First-principles data

We ran DFT (PBE) on alpha-CdSO4 and found that its effective mass of electrons is 0.43 mₑ.
We ran optB88-vdW on hexagonal close-packed Li (remark: without LO-TO splitting) and found that its highest optical phonon frequency at Γ is 318 cm-1.
When WSiAs [P4/nmm] is calculated with r2SCAN meta-GGA, the heat of formation is -0.1 eV per atom.
We ran DFT (PBEsol) on Zr4Nb2CN5 [Pm] (-1% biaxial strain in the (100) plane) and found that its largest Nb–ligand distance in the first coordination shell is 2.311 angstrom and its strain perpendicular to the (100) plane is 0.831 %.
We ran r2SCAN meta-GGA on wurtzite MgSe [P63mc] and found that its computed band gap is 3.3 eV. Experimentally, MgSe (zinc blende, F-43m) has a band gap of 4.05 eV (300 K).
We ran DFT-LDA on beta-Hg2MoO4 [P21/c] (remark: doubtful) and found that its effective mass of electrons is 1.00 mₑ.
When Al2In4B2Sb3As5 [C2] is calculated with r2SCAN meta-GGA, the energy relative to the Amm2 ordering is -3.926 meV atom⁻¹.
We ran PET-OMAD-S (machine-learned potential) on MoZn3N4 [Pm] and found that its atomic volume is 12 Å³ per atom. In the lab, MoZn3N4 (Pmn21) shows a volume of 12.33 Å³/atom (295 K, diffraction).
We ran DFT (PBEsol) on SnIn5 [R32] and found that its DOS within ~0.2 eV of EF is 0.458 states/eV per atom.
When FeMnAs [P4/nmm] (biaxially strained by +1.5% in the (001) plane) is calculated with PET-OMat-S (machine-learned potential), the strain energy is 3.058 meV atom⁻¹ and the half-trace of the in-plane stress tensor (compression negative) is 2.431 GPa.
When YLaSi2O7 [C2] is calculated with DFT (PBE) (remark: without LO-TO splitting), the highest optical phonon frequency at Γ is 945 cm-1.
We ran PBE+D3(BJ) on 4H-ZnS (biaxially strained by -0.75% in the (0001) plane) and found that its computed minimum direct band gap is 2.430 eV. In experiments on unstrained ZnS (4H, P63mc), the band gap is 3.85 eV.
We ran PBE+D3 on Al4TeSeS2 [P3m1] (remark: without LO-TO splitting) and found that its highest optical phonon frequency at Γ is 466 cm-1.
When Ga2InSc2Y2N7 [Imm2] (biaxially strained by +2% in the (010) plane) is calculated with r2SCAN meta-GGA, the largest In–ligand distance in the first coordination shell is 2.448 angstrom and the strain perpendicular to the (010) plane is -1.505 %.
When Hg4Mg4S5Se3 [R3m] is calculated with DFT (PBEsol), the crystal density is 5.319 g/cm³, the mean NN distance is 2.512 angstrom, the cell parameter a is 4.166 angstrom, the c lattice constant is 80.83 angstrom and the average of the 4 shortest interatomic distances from the Hg site is 2.569 angstrom.
When AlNi [Amm2] (initial space group Amm2) is calculated with DFT (PBE), the atomic volume is 12 Å³ per atom. When AlNi (Pm-3m) is measured, the volume is 11.96 Å³/atom (diffraction).
When Hg2Cd4S3Se3 [P3m1] is calculated with HSE06 hybrid DFT, the computed minimum direct band gap is 0.828 eV.
We ran DFT (PBEsol) on GaInPAs [P3m1] (biaxially strained by +1% in the (11-20) plane) (remark: without LO-TO splitting) and found that its highest optical phonon frequency at Γ is 330 cm-1.
We ran DFT (PBE) on SnPbMg2Li4 [R-3m] and found that its crystal density is 4.346 g/cm³, its mean NN distance is 2.896 angstrom, its cell parameter a is 4.771 angstrom, its c lattice constant is 23.39 angstrom and its average of the 14 shortest interatomic distances from the Mg site is 3.116 angstrom.
We ran DFT-LDA on Al2SeS [P-6m2] (-1.5% biaxial strain in the (0001) plane) and found that its computed minimum direct band gap is 2.283 eV.
We ran r2SCAN meta-GGA on GaAl2N3 [P3m1] (+1.5% shear strain between [11-20] and [1-100]) and found that its strain energy is 1.099 meV atom⁻¹ and its shearing stress (τ) is 2.140 GPa.
We ran DFT-LDA on zinc-blende SiGe [F-43m] and found that its atomic volume is 21 Å³ per atom.
We ran DFT (PBEsol) on InGa3Al2P6 [P-4m2] and found that its lowest zone-center optical phonon frequency (negative if imaginary) is 59.55 cm-1, its orientationally averaged electronic relative permittivity εr,∞ is 10.02 and its zero-frequency electronic refractive index (directional average) is 3.165.
We ran DFT-LDA on InB2N3 [Fmm2] (remark: doubtful: it includes the strain energy of another functional's geometry) and found that its heat of formation is -0.5 eV per atom.